Simulation summary

Compound	Space group	Case	Functional	Remark	Result	expt.
Sc2BiSbO8	#65	-	GGA-PBEsol	-	transverse speed of sound in a polycrystal 3.657 km/s; elastic Debye temperature 525.1 K	-
AgNCO	#11	at 3 GPa	SevenNet-l3i5+D3(BJ) (machine-learned potential)	-	volume 13 Å³ per atom	AgNCO (P21/m) at ambient pressure: volume = 14.89 Å³/atom (diffraction)
GdAu2Pb	Fm-3m	-	r²SCAN	-	formation energy -0.6 eV per atom	-
PuNi3	#221	-	r²SCAN	doubtful	density of states within about 0.2 eV of the Fermi level 1.574 states/eV per atom; spin polarisation near the Fermi level 93.12 %; shear modulus (Hill average) 14.64 GPa; Young's modulus (Hill average) 42.41 GPa; elastic constant C11 185.2 GPa; elastic constant C12 112.3 GPa	-